We ran the study of a defect in DD-RSH-CAM (with r2SCAN+rVV10's lattice and size correction) on the tellurium vacancy ($\mathrm{V_{Te}}$) in Li$_{4}$MgIn$_{2}$SiTe$_{4}$Se$_{4}$ [P$\bar{4}$2m] and found that its donor ionisation energy E$_{C}$ − E$_{D}$ calculated with DD-RSH-CAM is 1.47 eV and its deepest defect level from the nearest band edge (DD-RSH-CAM) is 0.61 eV.
When Hg$_{3}$WO$_{5}$ [P3] is calculated with r2SCAN meta-GGA, the net magnetization is 0.00 μ_B/atom.
We ran r2SCAN meta-GGA on Sc$_{9}$Ti$_{2}$Ta$_{2}$C$_{11}$ [P$\bar{1}$] and found that its density is 5.17 g/cc and its total density of states (TDOS) at E$_{F}$ is 0.244 per eV per atom.
When Cs$_{3}$AsO [Cm] is calculated with r2SCAN meta-GGA, the net magnetization is 0.00 μ_B/atom.
We ran r2SCAN meta-GGA on CoPdGe$_{2}$ [Pmc2$_{1}$] and found that its incompressibility is 138 GPa.
When GeSbAsO$_{6}$ [P3] is calculated with r2SCAN+rVV10, the atomic volume is 11.9 Å^3/atom.
When CsHfReN$_{4}$ [P6$_{3}$] is calculated with r2SCAN+rVV10, the incompressibility is 38 GPa.
Experiment gives ZrO(OH)2 (phase not stated) a density of 3.25 g/cm³. We ran PBE0 on ZrO(OH)$_{2}$ [P2$_{1}$/c] and found that its calculated min. direct gap is 6.91 eV, its density is 4.35 g/cc and its energy relative to the most stable decomposition products is 65 meV per atom.
When Rb$_{3}$YF$_{6}$ [Ia$\bar{3}$] is calculated with r2SCAN+rVV10, the net magnetization is 0.00 μ_B/atom.
We ran r2SCAN+rVV10 on a (11$\bar{2}$)-oriented YCdAsSe surface [C2/m] and found that its specific surface energy is 0.71 J/m2.
We ran r2SCAN meta-GGA on LaRuGe [P4/nmm] and found that its shear modulus is 37 GPa and its Young's modulus E is 94 GPa.
We ran r2SCAN+rVV10 on a (301)-oriented ZnBe$_{4}$Se$_{5}$ surface [P2$_{1}$] and found that its ionization energy is 6.26 eV.
We ran DFT (PBEsol) on the (112) surface of NbZnAlGe [I-4m2] and found that its specific surface energy is 1.33 J/m2.
We ran r2SCAN+rVV10 on NaAgF$_{4}$ [I4/mcm] and found that its net magnetization is 0.00 μ_B/atom.
When KAuIn$_{2}$SeS$_{3}$ [P3m1] is calculated with HSE06 hybrid DFT, the calculated bandgap is 1.86 eV.
When TmAgS2 [Pnma] is calculated with a search for surface states (r2SCAN) (remark: may differ on a face or cut of like energy; 4f levels left out), the calculated portion of the bandgap spanned by surface states is 0.00 eV, the calculated extension of filled surface states into the gap from the valence band edge is 0.00 eV and the calculated extent of unoccupied surface states into the band gap is 0.00 eV.
We ran HSE06 hybrid DFT on Cu$_{2}$GaAlO$_{4}$ [P2/c] and found that its calculated min. direct gap is 3.02 eV, its density is 5.71 g/cc and its energy relative to the most stable decomposition products is 6 meV per atom.
When a (110)-oriented LiRuZnSb surface [F$\bar{4}$3m] is calculated with r2SCAN+rVV10, the work function is 4.35 eV.
We ran r2SCAN meta-GGA on Sr5Rh16O32 [Cm] (remark: the magnetic order is undecided) and found that its net magnetization is 0.00 μ_B/atom.
When Ti$_{2}$NbPt$_{6}$ [Immm] is calculated with r2SCAN meta-GGA, the density is 16.25 g/cc, the energy relative to the most stable decomposition products is 36 meV per atom, the atomisation energy per atom is 6.40 eV atom⁻¹ and the total density of states (TDOS) at E$_{F}$ is 0.60 per eV per atom.
When Ti2Sn2Nb2N3 [P-3m1] is calculated with r2SCAN meta-GGA, the density is 6.94 g/cc, the atomisation energy per atom is 5.86 eV atom⁻¹ and the total density of states (TDOS) at E$_{F}$ is 0.324 per eV per atom.
When USbSe [P4/nmm] is calculated with r2SCAN meta-GGA, the shear modulus is 43 GPa and the Young's modulus E is 108 GPa.
We ran r2SCAN meta-GGA on a (0001)-oriented Li$_{3}$Mg$_{22}$TiGe$_{13}$ surface [R3] (remark: on the Mg12Ti side of (0001), N next to Ti, H to Ge and Ti) and found that its kinetic barrier to dissociation of surface-bound NH$_{3}$ with the r2SCAN meta-GGA is 0.92 eV and its r2SCAN transition-state energy for NH$_{3}$ dissociation is -0.64 eV.
We ran r2SCAN+U on CuV2O6 [P-1] (element: O, face: (1 0 1)) and found that its surface oxygen vacancy formation energy is 1.20 eV.
When BaTi$_{4}$O$_{3}$N$_{3}$ [I4/mmm] (compare: mixture) is calculated with DFT-LDA, the V$_{0}$ (LDA) is 11.13 Å^3/atom and the LDA formation energy is -2.693 eV atom⁻¹.
We ran r2SCAN meta-GGA on Hf2Nb3CuSi3 [Pnma] and found that its incompressibility is 177 GPa.
In experiments on ZnGeN2 (beta-NaFeO2-type orthorhombic, Pna21), the band gap is 3.4 eV (powder, UV-vis diffuse reflectance). When chalcopyrite zinc germanium nitride is calculated with HSE06 hybrid DFT, the calculated bandgap is 3.02 eV.
We ran r2SCAN+rVV10 on the (010) surface of ThSi [Pnma] and found that its specific surface energy is 1.37 J/m2.
When MoHg7P12N [P63] is calculated with r2SCAN+rVV10, the atomic volume is 20.8 Å^3/atom.
When CeBiOS2 [P4/nmm] is calculated with r2SCAN+rVV10, the atomic volume is 21.7 Å^3/atom.
When the (01-12) surface of Ti3Nb2Ru2 [R-3m] is calculated with r2SCAN meta-GGA, the work function is 3.37 eV.
We ran r2SCAN+rVV10 on Ag3ScSb2S6 [P-31c] and found that its formation enthalpy is -0.59 eV atom⁻¹.